First-principles data

MACE-MPA-0+D3(BJ) (machine-learned potential) gives B₂AsSb in #160 (-1% uniaxial strain along [0001]) a volume per atom of 15.8 A^3/atom.

PBE predicts that ordered Si₀.₅Ge₀.₅O₂ in #1 has a CBM effective mass of 0.81 m0.

GFN1-xTB (tight binding) gives Si₆GeSn₅ in #156 (-1% biaxial strain in the (0001) plane) a volume per atom of 26.1 A^3/atom.

SevenNet-l3i5 (machine-learned potential) gives Mg₂Mn₂SeTe₃ in #156 (remark: not the ground state) a min. optical phonon freq. at Γ (imag. as negative) of 17.29 cm-1.

PBEsol gives Mg3SbH3 in Pm-3m a ΔE_f of 0.23 eV/atom.

PBE gives CoSe in #194 (on the lattice of CrSe) a net spin moment of 0.74 μB/atom.

RPBE predicts that Cd₄Hg₄Te₇Se in #156 has a calculated lowest direct band-gap energy E_dir of 0.203 eV.

r²SCAN predicts that TiW in #65 (+3% uniaxial strain along [010], other dimensions held) has an electronic density of states near the Fermi level (within about 0.2 eV) of 1.330 states/eV per atom, a mean magnitude of the group velocity on the Fermi surface of 4.010 10⁵ m/s, a strain-induced change in total energy of 13.67 meV atom⁻¹ and an applied uniaxial stress (σ > 0 for tension) of 8.919 GPa.

PBE0 gives W3MoS4Te4 in P3m1 (-1% biaxial strain in the (0001) plane) (remark: doubtful: the step to a band edge, which was taken from another method's bands, may not hold here) a calculated E_gap of 0.94 eV.

Experimentally, unstrained NaAlSi (P4/nmm) has a volume of 21.03 Å³/atom (diffraction). PBEsol gives NaAlSi in #129 (+0.75% biaxial strain in the (001) plane) a volume per atom of 20.7 A^3/atom.

PBEsol gives Hf₅ZrN₆ in #10 a shortest Hf nearest-neighbour distance of 2.218 angstrom and a maximum first-shell Hf–neighbour separation r_max of 2.261 angstrom.

PBE gives Sm₃Co₂Sn₇ in #65 a volume per atom of 23.9 A^3/atom.

PET-MAD-S 1.6 (machine-learned potential) predicts that ZrWN in #8 has a Hill-averaged shear modulus G_H of 108.2 GPa, a modulus of elasticity (Hill average) of 282.5 GPa, a Hill-averaged Poisson ratio of 0.305, a v_L (polycrystal) of 5.756 km s⁻¹, a speed of sound (shear waves, polycrystal) of 3.047 km s⁻¹ and a Debye temperature from elastic constants of 423.5 K.

Measurements on Ni0.5Pt0.5 (alloy, Fm-3m) find an ordered moment of 0.28 μB (for Ni, magnetic diffuse neutron scattering). r²SCAN predicts that NiPt in #166 has an electronic density of states near the Fermi level (within about 0.2 eV) of 0.643 states/eV per atom, a mean magnitude of the group velocity on the Fermi surface of 5.467 10⁵ m/s, a spin polarisation of the electronic states near the Fermi level of -46.35 % and a max. atomic spin moment m_s of 0.931 μ_B.

PBE predicts that a 2D sheet of ordered Mo₀.₇₅W₀.₂₅S₂ (+1.6% biaxial strain in its plane) has an electron affinity of 4.43 eV.

revTPSS gives CdMgSSe in #156 (+0.75% biaxial strain in the (0001) plane) a volume per atom of 26.3 A^3/atom.